According to DFT-PBE, TiMoN in I-4m2 has an average DOS within approximately ±0.2 eV of the Fermi level of 0.551 states/eV per atom.

According to DFT-PBEsol, cuprite (copper(I) oxide) (remark: without LO-TO splitting) has a highest phonon wavenumber at q = 0 (without LO–TO splitting) of 654 cm-1. In experiments on it, the highest zone-centre phonon is 605 cm⁻¹ (cuprite, single crystal, infrared reflectance with Kramers-Kronig transformation).

At the PET-OMat-S (machine-learned potential) level, YAuGa in P63/mmc (remark: without LO-TO splitting) shows a highest phonon wavenumber at q = 0 (without LO–TO splitting) of 191 cm-1.

According to DFT-PBEsol, In2AlSb3 in I-4m2 has an atomic volume of 33 A^3/atom.

According to DFT-PBEsol, cubic cadmium sulphide in F-43m (P = 0.5 GPa) (remark: without LO-TO splitting) has a highest phonon wavenumber at q = 0 (without LO–TO splitting) of 238 cm-1. Experiment gives CdS (F-43m) a highest zone-centre phonon of 246 cm⁻¹ (film, 4.1 nm, 100 K, in situ resonant Raman).

According to B3LYP, tetragonal InBN2 in P-4m2 (+1% biaxial strain in (001), no Poisson relaxation) has a calculated energy gap of 2.4 eV.

At the DFT-PBEsol level, shandite Rh3Sn2S2 in R-3m (remark: doubtful: the k-mesh, or the interpolation on it, may be too coarse) shows an electron-phonon coupling constant λ of 0.889 and an electronic mean free path at T = 300 K of 1.703 nm.

At the DFT-PBEsol level, 4H-Au in P63/mmc shows a direction-averaged ρλ of 8.541 10⁻¹⁶ Ω m², a basal-plane ρλ of 8.305 10⁻¹⁶ Ω m², a (ρλ)_c of 9.058 10⁻¹⁶ Ω m², a Poisson's ratio from the Hill-averaged bulk and shear moduli of 0.427, a polycrystalline P-wave velocity of 3.305 km s⁻¹ and a polycrystalline transverse sound velocity of 1.176 km s⁻¹. When Au (Fm-3m) is measured, the transverse speed of sound is 1.19 km/s (polycrystal). When Au (phase not stated) is measured, the Poisson's ratio is 0.42 (form not known) and the longitudinal speed of sound is 3.24 km/s (bulk (plate) velocity).